Calculated properties

GaAl₂P₃ in C222, No. 21, -2% isotropic strain within the (010) plane by PBEsol (remark: doubtful) → mean electron effective mass 0.34 m_e
ordered WTe₀.₇₅S₁.₂₅, nanosheet by PBEsol → lattice constant a 6.416 Å, lattice constant b 12.05 Å, mean distance to the nearest neighbour 2.487 Å, height between the outermost atoms 3.479 Å, shortest distance from W to its first shell of neighbours 2.370 Å, longest distance from W to its first shell of neighbours 2.820 Å
Bi₂O₃ in P3̄m1, No. 164, under 1.5 GPa by PET-OMAD-S (machine-learned potential) (remark: without LO-TO splitting) → highest zone-center phonon frequency 411 cm-1
AlIn in P4/mmm by PBE → density of states within about 0.4 eV of the Fermi level 0.437 states/eV per atom
Li₂NbOsO₆ in R3, No. 146, -0.8% isotropic strain within the (0001) plane by r²SCAN → largest spin moment on one atom 2.080 μB
1T-TiS₂, -1% isotropic strain within the (0001) plane by GFN1-xTB (tight binding) (remark: doubtful: it relaxed to a cell whose proportions differ from the given one's by over 8%) → energy relative to the unstrained cell 1.338 meV/atom, mean in-plane stress, positive in tension -1.302 GPa
Sr₂SnTiO₆ in I4/m, No. 87 by PBE0+D3(BJ) → calculated smallest direct gap 5.479 eV
ordered VW₀.₅Mo₀.₅S₄ in P6̄m2, No. 187, -0.75% isotropic strain within the (0001) plane by LDA → calculated band gap 0.0 eV
Ni₃Sn₄ in C2/m, No. 12, +0.5% [010] uniaxial strain by PET-MAD-S 1.6 (machine-learned potential) → volume 18 Å³/atom; vs experiment: unstrained Ni3Sn4 (C2/m): volume = 17.86 Å³/atom (diffraction)
Pt2SSeTe2 in P3m1 by optB88-vdW → density of states within about 0.2 eV of the Fermi level 0.306 states/eV per atom
CaSnO₂ in P4mm, No. 99 by SCAN → mean electron effective mass 0.35 m_e
TiWO₅ in Pm, No. 6, +2% equibiaxial strain in (001), other strain components zero by optB88-vdW → hole mass (harmonic mean over directions) 1.992 m_e